Computed values

Crystal; Symmetry; Case; Method; Result; observed
tetragonal YRh2B2C(100) slab; I4/mmm, tetragonal; 9.4 Å slab; SCAN+rVV10; electronic density of states near the Fermi level (within about 0.2 eV) 0.275 states/eV per atom; -
tetragonal CaAgCuSi2(100) slab; I-4m2, tetragonal; 6.2 Å slab; HSE06 hybrid DFT; electronic density of states near the Fermi level (within about 0.2 eV) 0.244 states/eV per atom; -
tetragonal CeRuSiH; P4/nmm, tetragonal; -; r2SCAN meta-GGA; "electronic density of states near the Fermi level (within about 0.2 eV) 0.668 states/eV per atom; near-E_F spin polarization 50.10 %; largest local spin magnetic moment μ_spin 0.712 μ_B"; ordered moment = 1.68 μB (for Ce, 1.5 K, neutron powder diffraction)
rhombohedral FeCo2Ni2(10-11) slab; R-3m, rhombohedral; 6.4 Å slab; r2SCAN meta-GGA; "electronic density of states near the Fermi level (within about 0.2 eV) 1.004 states/eV per atom; near-E_F spin polarization -71.03 %; largest local spin magnetic moment μ_spin 3.116 μ_B"; -
trigonal Y3C2(11-20) slab; P-3m1, trigonal; 3.6 Å slab; r2SCAN meta-GGA; electronic density of states near the Fermi level (within about 0.2 eV) 0.403 states/eV per atom; -
rhombohedral RhMn3Te8; R-3m, rhombohedral; two-dimensional crystal, 1-layer-thick film; PBEsol+SOC; "electronic density of states near the Fermi level (within about 0.2 eV) 0.438 states/eV per atom; largest local spin magnetic moment μ_spin 3.019 μ_B; maximum on-site orbital magnetic moment (absolute value) 0.066 μ_B"; -
cubic VRh3(311) slab; Pm-3m, cubic; 4.5 Å slab; DFT (PBEsol); electronic density of states near the Fermi level (within about 0.2 eV) 1.149 states/eV per atom; -
rhombohedral ordered W0.625Mo0.375(10-10) slab; R32, rhombohedral; 6.1 Å slab; HSE06 hybrid DFT; electronic density of states near the Fermi level (within about 0.2 eV) 0.699 states/eV per atom; -
tetragonal TiCoAgAl(110) slab; P4mm, tetragonal; 8.0 Å slab; r2SCAN meta-GGA; electronic density of states near the Fermi level (within about 0.2 eV) 0.595 states/eV per atom; -
TiCoAl2; -; slab cut parallel to the (11-20) plane, roughly 8 angstroms thick, using the ordered phase's crystallographic axes, outermost aluminum atoms replaced by germanium; DFT (PBEsol); "electronic density of states near the Fermi level (within about 0.2 eV) 1.041 states/eV per atom; near-E_F spin polarization -22.83 %; largest local spin magnetic moment μ_spin 1.177 μ_B"; -
tetragonal Rh2Pt(100) slab; I4/mmm, tetragonal; 6.8 Å slab; r2SCAN meta-GGA; electronic density of states near the Fermi level (within about 0.2 eV) 1.725 states/eV per atom; -
tetragonal Hf4NiSn(101) slab; P4/mcc, tetragonal; 8.4 Å slab; HSE06 hybrid DFT; electronic density of states near the Fermi level (within about 0.2 eV) 0.754 states/eV per atom; -